Computed values

Within PBEsol, Sn6MgZnO8 (space group P1) is found to have a volume of 17.1 Å³ per atom.
Within PBE+U, ZrHfTiGeO8 (space group Pm) (remark: doubtful: it includes the strain energy of another functional's geometry) is found to have an energy of mixing from ZrTi2GeO8 and ZrHf2GeO8 in the Pm structure of 4.717 meV/atom.
Neutral V_Mo (site 1 of 2) in WMo3S8 (space group P-6m2) (48 atoms/cell) was studied in PBE+D3(BJ), where its mean outward shift of the defect site's first shell of neighbours equals -0.016 Å and its largest shift of a host atom equals 0.028 Å.
Within rev-vdW-DF2, Li4Sc2TaNbS8 (space group C2/m) (remark: doubtful: it includes the strain energy of another functional's geometry) is found to have a formation energy of -1.58 eV per atom.
Within PBE, a (100) slab of rutile hafnium dioxide (t_film = 9.7 Å) is found to have a mean distance to the nearest neighbour of 2.022 Å, a distance between the film's outermost nuclei of 9.318 Å and a shortest distance between two atoms of 1.995 Å.
The (11-20) surface of Al2CS (space group R3m) (3.4 Å film) was studied in HSE06, where its electron affinity equals 2.65 eV.
A (001) film of Li2AgSn2 (about 10 Å thick (on the ordered crystal's own axes)) was studied in r2SCAN, where its work function equals 4.03 eV.
A (10-10) slab of 2H-carborundum (slab thickness 13.3 Å, H-passivated) was studied in r2SCAN, where its calculated band gap equals 3.00 eV. In the lab, bulk SiC (2H, P63mc) shows a band gap of 3.3 eV (298 K, indirect, approximate).
Ga_Cd in CdZnTe2 (space group P-4m2) (sublattice concentration 1/8) was studied in PBE, where its lattice constant a equals 4.503 Å, its lattice constant c equals 6.449 Å, its mean distance from the doped site to its 4 nearest neighbours equals 2.803 Å and its change in volume per atom equals 0.077 %.
Within r2SCAN, thorium monophosphide (space group Pm-3m) is found to have a volume of 22.5 Å³ per atom. When ThP (Fm-3m) is measured, the volume is 24.80 Å³/atom (diffraction).
The (010) surface of Pt3NiSi4 (space group P21/m) (3.5 Å film) was studied in PBEsol, where its surface energy equals 1.46 J/m².
CeHfO4 (space group P4/mmm) was studied in PBE, where its static dielectric constant equals 53.8.
Within PBE, a (111) slab of NiAg3 (space group Pm-3m) (t_film = 4.5 Å) is found to have a work function of 4.74 eV.
Within LDA, neutral Ni_Co (site 1 of 2) in Co3NiSi8 (space group Cmmm) (24 atoms per supercell, pure elements as reference) is found to have a formation energy of 0.29 eV.
A (11-20) slab of WC-type molybdenum monophosphide (t_film = 9.7 Å) was studied in optB88-vdW, where its work function equals 4.81 eV.
Within PBE+D3(BJ), α-HgI2 (space group P42/nmc) is found to have a calculated band gap of 1.13 eV. When it is measured, the band gap is 2.1 eV (tetragonal (red), single crystal).
A sheet of CuSnO2 (space group P4mm) (3 layers) was studied in LDA (remark: doubtful), where its cleavage energy equals 0.52 J/m².
Within PBE+D3(BJ), Cl_Te (site 3 of 4) in WMoTe4 (space group P2_1/m) (sublattice concentration 1/16) is found to have a density of states within about 0.4 eV of the Fermi level of 0.345 states/eV per atom.
Within r2SCAN+D3(BJ), As_Te in W2Mo2Se7Te (space group Cm) (sublattice concentration 1/4) is found to have a lattice constant a of 26.86 Å, a lattice constant b of 3.326 Å, a lattice constant c of 5.758 Å, a mean distance from the doped site to its 3 nearest neighbours of 2.544 Å and a change in volume per atom of -1.006 %.
Within PBE, Sr_Na (site 2 of 2) in Na2Cd3S4 (space group P-43m) (sublattice concentration 1/8) is found to have a calculated widest gap near the Fermi level of 1.515 eV and a calculated gap between filled and empty levels of 0.000 eV.
Within PET-OMat-S+D3(BJ) (machine-learned potential), InAlP2 (space group P-4m2) is found to have a formation energy of -0.37 eV per atom.
Within PBE+D4, a (10-10) slab of Na2LiF3 (space group P-3m1) (t_film = 11.0 Å) is found to have an ionization energy of 6.65 eV.
Within LDA, a (010) slab of α′-digallium trisulfide (space group Cc) (t_film = 6.4 Å) is found to have a calculated smallest direct gap of 1.940 eV. In experiments on bulk Ga2S3 (monoclinic, Cc), the band gap is 3.05 eV (single crystal, 300 K, thermoreflectance).
A sheet of WSeTe (space group Pm) (1 layer) was studied in LDA, where its formation energy equals -0.18 eV per atom.
Within GW (G0W0 from PBE), CuAu-type InGaP2 is found to have a calculated band gap of 1.33 eV. In the lab, InGaP2 (phase not stated) shows a band gap of 1.83 eV (p-type).
Within PBE, a (110) slab of HfOs (space group Pm-3m) (t_film = 9.1 Å) is found to have a work function of 4.52 eV.
A (001) slab of B1 cadmium monoxide (t_film = 16.5 Å) was studied in PBEsol (remark: doubtful), where its work function equals 4.97 eV.
A (001) slab of orthorhombic nickel monogermanide (space group Pnma) (t_film = 8.6 Å) was studied in PET-MAD-S 1.6 (machine-learned potential), where its surface energy equals 1.52 J/m².
Within r2SCAN+D3(BJ), Zn2Ge2AsP3 (space group C2) is found to have a formation energy of -0.26 eV per atom.
WTiCAl (space group R3m) was studied in PBE, where its density of states within about 0.4 eV of the Fermi level equals 0.596 states/eV per atom.
A 2D sheet of orthorhombic molybdic oxide (1 layer thick) was studied in PBE0@PBE, where its electron affinity equals 6.04 eV. Experiment gives MoO3 (Pnma) an electron affinity of 6.4 eV.
Na6AsPS4Se4 (space group P1) was studied in PET-OMAD-S (machine-learned potential), where its formation energy equals -0.77 eV per atom.